First-principles data

Q: What does WC give for VFeSb in F-43m (+1.5% uniaxial strain along [001], other dimensions held)?
A: The E(ε) − E(0) is 2.984 meV per atom and the tension-positive uniaxial stress is 4.332 GPa.

Task: estimate the MACE-MPA-0 (machine-learned potential) result for HfCu4Ga in #216.
Answer: ΔHf -0.13 eV/atom

Task: estimate the DFT (LDA) result for CdZn3Se3Te in #160.
Answer: atomic volume 24.5 A^3/atom

Task: estimate the DFT-PBEsol result for Be2Sn2BiSb3 in #5.
Answer: ΔHf 0.08 eV/atom

Q: What does MACE-MPA-0 (machine-learned potential) give for ScCdPd4 in #216?
A: The arithmetic mean of the Voigt and Reuss shear moduli is 42.60 GPa, the Young's modulus (Voigt–Reuss–Hill average) is 114.1 GPa, the c11 is 157.2 GPa, the c12 is 99.46 GPa, the c44 is 55.29 GPa and the Poisson's ratio (Voigt–Reuss–Hill average) is 0.340.

Q: What does optB88-vdW give for Li2ZnSnSTe3 in Cm?
A: The calculated smallest valence-to-conduction band gap at the same k-point is 0.354 eV.

Q: What does HSE12s give for NbTiGe in #139 (remark: without LO-TO splitting)?
A: The highest-frequency Γ mode without LO–TO splitting is 408 cm-1.

Q: What does OFR2 give for HfZrCN in #123?
A: The ΔHf is -1.59 eV/atom.

Q: What does DFT-r2SCAN give for ZnCd4S2Se3 in #160 (+1% isotropic strain within the (0001) plane)?
A: The calculated smallest valence-to-conduction band gap at the same k-point is 1.065 eV.

Task: estimate the DFT-r2SCAN result for HfZrTaCu in I4/mmm.
Answer: DOS within ~0.4 eV of EF 0.869 states/eV per atom and frequency of the highest optical mode at Γ in the computed cell 188.8 cm-1

Task: estimate the r2SCAN+D3(BJ) result for Cu2B2SSe3 in C2.
Answer: electron effective mass 0.43 m0

Q: What does DFT-PBEsol give for Mg2Cd2STe3 in #8?
A: The orientationally averaged effective hole mass (harmonic average) is 0.311 m0, the arithmetic mean of the Voigt and Reuss shear moduli is 13.62 GPa, the Young's modulus (Voigt–Reuss–Hill average) is 36.86 GPa, the Poisson's ratio (Voigt–Reuss–Hill average) is 0.353 and the polycrystalline longitudinal sound velocity is 3.604 km/s.

Task: estimate the DFT-HSE06 result for BaZrP2O8 in P-3m1.
Answer: calculated energy gap 5.76 eV

Task: estimate the AM05+SOC result for LaPtZnAl2 in I4mm (remark: doubtful: it includes the strain energy of another functional's geometry).
Answer: ΔHf -0.73 eV/atom

Task: estimate the MGGAC result for Ta2Nb2AsP3 in Pmm2.
Answer: DOS within ~0.2 eV of EF 0.103 states/eV per atom

Task: estimate the DFT-PBEsol result for La2Co2PbSi in #99.
Answer: bulk modulus B 66 GPa

Task: estimate the DFT (LDA) result for Al2TeS in #12.
Answer: calculated energy gap 1.00 eV

Q: What does r2SCAN+SOC give for Mg2Y2LuIn in #164 (-0.75% isotropic strain within the (0001) plane)?
A: The DOS within ~0.2 eV of EF is 0.713 states/eV per atom, the E(ε) − E(0) is 1.295 meV per atom and the mean in-plane stress σ∥ (positive = tensile) is -1.087 GPa.

Task: estimate the rVV10 result for F in #69.
Answer: lowest q = 0 optical phonon frequency ν_opt (minus sign if imaginary) -45.29 cm-1

Task: estimate the G0W0+BSE result for TiSnS4 in #82.
Answer: EB of the lowest-lying direct exciton 0.359 eV and spectral position of the lowest-energy bright exciton 2.553 eV

Task: estimate the OFR2 result for Au2InAlS2Se2 in #5.
Answer: atomic volume 24.1 A^3/atom

Q: What does DFT-HSE06 give for Ga5P2AsSb2 in #119?
A: The ΔHf is -0.34 eV/atom.

Task: estimate the v2-sregTM result for Ga2Al3P3N2 in #160.
Answer: calculated energy gap 0.00 eV

Q: What does DFT-HSE06 give for ZnP2 in P63/mmc?
A: The bulk modulus B is 82 GPa.
As measured, ZnP2 (P43212) has a bulk modulus of 62.91 GPa (listed as experimental).